Calculated properties

Task: estimate the r²SCAN+rVV10 result for TiRu3O8 (space group C2/m).
Answer: computed band gap 0.00 eV

Q: What does r²SCAN+D3(BJ) give for AlB₃N₄ (space group Imm2, #44) (under an applied pressure of 1.5 GPa)?
A: The volume is 9.7 Å³ per atom.

Task: estimate the PBEsol result for BaSr₂TiWO₈ (space group R3m, #160) (remark: doubtful).
Answer: electron effective mass 2.51 electron masses

Task: estimate the PBEsol result for Ti₃SeS₂ (space group Cm, #8) (uniaxial [100] strain of -0.8%).
Answer: longest distance from S to its first shell of neighbours 2.510 Å and mean transverse strain 0.161 %

Q: What does LDA give for ordered TlTe₀.₁₂₅S₀.₃₇₅Se₀.₅ (space group P3m1, #156)?
A: The volume is 29.8 Å³ per atom.

Task: estimate the PBEsol+SOC result for Sr₂HfSnO₆ (space group P4/mmm, #123) (under an applied pressure of 6 GPa).
Answer: computed band gap 3.96 eV

Task: estimate the HSE06 result for ordered Hf₀.₅Ti₀.₅O₂ (space group I4₁md, #109) (+1.5% (001) biaxial strain).
Answer: computed smallest direct gap 4.066 eV

Task: estimate the rev-vdW-DF2 result for WTaS₄ (space group P6̄m2, #187).
Answer: formation energy -1.07 eV per atom

Task: estimate the PBEsol result for SnGe2Te3 (space group P3m1).
Answer: volume 27.7 Å³ per atom

Task: estimate the r2SCAN result for TaC (space group P63/mmc) (at 10 GPa).
Answer: volume 10.8 Å³ per atom
In experiments on TaC (Fm-3m) at ambient pressure, the volume is 11.04 Å³/atom (diffraction).

Task: estimate the PBE result for HfV3O8 (space group Pmm2).
Answer: volume 12.6 Å³ per atom

Task: estimate the LDA+U result for ZnO (space group F-43m) (-0.5% biaxial strain in the (111) plane).
Answer: lowest optical phonon at the zone centre (negative if imaginary) 429.3 cm⁻¹